CCrMo in P3m1, #156 was studied in PET-OMat-S (machine-learned potential), where its volume equals 11.3 Å³ per atom.

Ni₈N in Fm3̄m, #225 (spin-unpolarized) was studied in DFT (PBEsol), where its volume equals 10.0 Å³ per atom.

Fr3HBr2 in P-3m1 (on the lattice of Fr3HCl2) was studied in DFT (PBEsol), where its shear modulus (Hill average) equals 6.13 GPa, its Young's modulus (Hill average) equals 16.23 GPa, its elastic constant C11 equals 21.52 GPa, its elastic constant C12 equals 8.98 GPa and its elastic constant C13 equals 14.41 GPa.

Within DFT (LDA), W₂TaSe₄Te₂ in P3m1, #156 (fixed W₂VSe₄Te₂ cell) is found to have a density of states within about 0.2 eV of the Fermi level of 0.542 states/eV per atom.

CrV₂Te₄ in C2/m, #12 was studied in hybrid DFT (HSE06), where its calculated band gap equals 0.00 eV.

Within TASK, CaBeNH in P3m1, #156 is found to have a calculated smallest direct gap of 3.753 eV.

Ni₃Cu₇ in C2/m, #12 ((010)-plane biaxial strain: +3%) was studied in PET-OMat-S (machine-learned potential), where its energy relative to the unstrained cell equals 7.608 meV/atom and its mean in-plane stress, positive in tension equals 3.148 GPa.

Within HSEsol, MnFe₂PdPt₂ in P4mm, #99 (remark: not the ground state) is found to have a calculated band gap of 0.00 eV.

Ta₂NbMo₃ in I4/mmm, #139 (ordered I4/mmm structure with 67% unlike-atom pairs) was studied in PET-OMat-S (machine-learned potential), where its volume equals 16.9 Å³ per atom.

Within SCAN, GaIn₂AlN₄ in P4/mmm, #123 is found to have a density of states within about 0.2 eV of the Fermi level of 0.078 states/eV per atom.

Within MS-PBEl, Mn₃Al in P6₃/mmc, #194 (remark: not the ground state) is found to have a density of states within about 0.2 eV of the Fermi level of 0.847 states/eV per atom, a spin polarisation near the Fermi level of -1.33 % and a largest spin moment on one atom of 1.867 μB.

Within DFT (PBEsol), HfTiSiGe in P2₁/m, #11 is found to have a volume of 16.2 Å³ per atom.

N in Immm (at 6 GPa) was studied in DFT (r2SCAN), where its mean electron effective mass equals 1.31 electron masses.

Within r2SCAN+D3(BJ), Mo₂SSeTe₂ in R3m, #160 is found to have a formation energy of -0.56 eV per atom.

WMn2Ni in P4/mmm was studied in DFT (PBEsol), where its net magnetic moment equals 0.36 μB per atom.

Within hybrid DFT (HSE06), IrNi in I4₁/amd, #141 is found to have a formation energy of 0.08 eV per atom.

Within DFT (LDA), C₂H₂N₄O₁₂ in P2₁/c, #14 is found to have a calculated band gap of 4.00 eV.

Within DFT (r2SCAN), RbCdInI₄Br₂ in C2, #5 ((001)-plane biaxial strain: -0.75%) is found to have a volume of 42.4 Å³ per atom.

Within HSE06+D3, CH4N2S in Pmc21 (at 1 GPa) is found to have a volume of 10.1 Å³ per atom.

Within PET-OMat-S (machine-learned potential), Mn₂Fe₄PtNi₅ in Pmm2, #25 is found to have a volume of 11.6 Å³ per atom.

Within hybrid DFT (HSE06), Ca₄N₂HBr in R3̄m, #166 is found to have a calculated band gap of 3.24 eV.

Within DFT (LDA), NbRu₄Al in F4̄3m, #216 is found to have a volume of 14.7 Å³ per atom.

Within DFT (r2SCAN), Sr₂ZrO₂Se₂ in I4/mmm, #139 is found to have a volume of 20.6 Å³ per atom.

Within DFT (LDA), Zr₃W₃Ir₂ in Pmm2, #25 (fixed Zr₃Nb₃Ir₂ cell) is found to have a density of states within about 0.2 eV of the Fermi level of 0.753 states/eV per atom.

Within WC, CaCu₆Ga₂ in P4/mmm, #123 (fixed CaCu₆Si₂ cell) is found to have a density of states within about 0.2 eV of the Fermi level of 0.352 states/eV per atom.

Within DFT (r2SCAN), V5Ru4Pt in P4/mmm is found to have a density of states within about 0.2 eV of the Fermi level of 0.988 states/eV per atom, a spin polarisation near the Fermi level of 64.29 % and a largest spin moment on one atom of 1.519 μB.

cubic perovskite strontium ferrate(IV) ((001)-plane biaxial strain: -1%) was studied in DFT (r2SCAN), where its density of states within about 0.2 eV of the Fermi level equals 0.172 states/eV per atom, its spin polarisation near the Fermi level equals 9.07 %, its largest spin moment on one atom equals 3.325 μB, its energy relative to the unstrained cell equals 2.296 meV/atom and its mean in-plane stress, positive in tension equals -3.050 GPa. Experimentally, unstrained SrFeO3 (cubic perovskite, Pm-3m) has an ordered moment of 2.96 μB (single crystal, for Fe, 2 K, single-crystal neutron diffraction).

Within hybrid DFT (HSE06), Pd₂Cu₂Sn in C2/m, #12 is found to have a density of states within about 0.2 eV of the Fermi level of 0.290 states/eV per atom.

RbLiPb₂S₃ in Cm, #8 was studied in hybrid DFT (HSE06), where its mean electron effective mass equals 0.72 electron masses.

In₂TeSe in P6̄m2, #187 was studied in BLYP+D3(BJ), where its volume equals 32.3 Å³ per atom.

Ti₂Ni₃ in Cmcm, #63 was studied in PET-OMat-S (machine-learned potential), where its volume equals 12.9 Å³ per atom.

Within MACE-MPA-0 (machine-learned potential), Pd₂Cu₇Sn₃ in Imm2, #44 is found to have a lowest optical phonon at the zone centre (negative if imaginary) of 64.48 cm⁻¹.